Zn2Ru5Se10S2 in Pca21 by HSE -> calculated bandgap energy 1.27 eV
LaScTeSe2 in Pnma by an optimally tuned hybrid with spin-orbit coupling -> calculated bandgap energy 1.83 eV
NaH2P3O6F6 in C2/c by evGW0 -> calculated bandgap energy 10.86 eV
Ba2BeSi2O7 in P-421m by r²SCAN -> calculated bandgap energy 5.34 eV
Cs3RbTe6 in Pm by HSE -> calculated bandgap energy 1.42 eV
NaTc2As2 in I4/mmm by r²SCAN -> calculated bandgap energy 0.00 eV
BaIrPH in P4/nmm by r²SCAN -> calculated bandgap energy 0.00 eV
NaCrOF2 in C2/c by HSE -> calculated bandgap energy 2.95 eV
NiZrTiS4 in Cm by HSE -> calculated bandgap energy 0.56 eV
Tl2Mg3(CN2)4 in C2/m by r2SCAN+rVV10 -> calculated bandgap energy 1.68 eV
BaHf(BO3)2 in R-3c by HSE -> calculated bandgap energy 6.59 eV
Li2Cr2Si2O11 in P1 by HSE -> calculated bandgap energy 4.06 eV
LiAg8Ti4Cl24 in C2/m by r2SCAN+U+rVV10 -> calculated bandgap energy 0.92 eV
Li7CuF9 in Cm by r²SCAN -> calculated bandgap energy 0.65 eV
NaLi2AlF6 in I41/acd by DD-r2SCANH -> calculated bandgap energy 14.26 eV
Na2Sr2AsCl3 in R-3m by HSE -> calculated bandgap energy 1.55 eV
ZnGeF6 in R3 by HSE -> calculated bandgap energy 7.16 eV
Y2Pt3Zn in R-3m by r²SCAN -> calculated bandgap energy 0.00 eV
Cs2PdF4 in I4/mmm by r²SCAN -> calculated bandgap energy 1.86 eV
Rb2PdSe6 in P42/m by r2SCAN+rVV10 -> calculated bandgap energy 0.94 eV
CuP2 in P21/c by HSE -> calculated bandgap energy 1.53 eV [expt.: band gap = 1.55 eV (optical absorption edge at room temperature)]
MnFeF6 in P-421m by r2SCAN+U -> calculated bandgap energy 1.44 eV
LiMn2N2 in I4/mmm by r²SCAN -> calculated bandgap energy 0.00 eV
Pb3CdO4Br2 in I-4m2 by G0W0 with spin-orbit coupling -> calculated bandgap energy 1.34 eV
CsSrBr3 in I4/mcm by HSE -> calculated bandgap energy 5.72 eV
Y2Pt3Si in Pc by r²SCAN -> calculated bandgap energy 0.00 eV
LaCoAl2 in Cmcm by r²SCAN -> calculated bandgap energy 0.00 eV
SrIrSi in P4/nmm by r²SCAN -> calculated bandgap energy 0.00 eV
RbNa7Co2O6 in C2/m by r²SCAN -> calculated bandgap energy 1.21 eV
HgTe in P-1 by HSE -> calculated bandgap energy 1.35 eV [expt.: HgTe (F-43m): band gap = 0 eV (a semimetal, at an unstated temperature)]
cubic SrMoO3 in Pm-3m by r²SCAN -> calculated bandgap energy 0.00 eV
Ta2O5 in I-4m2 by r²SCAN -> calculated bandgap energy 0.11 eV [expt.: Ta2O5 (phase not stated): band gap = 4.0 eV (approximate)]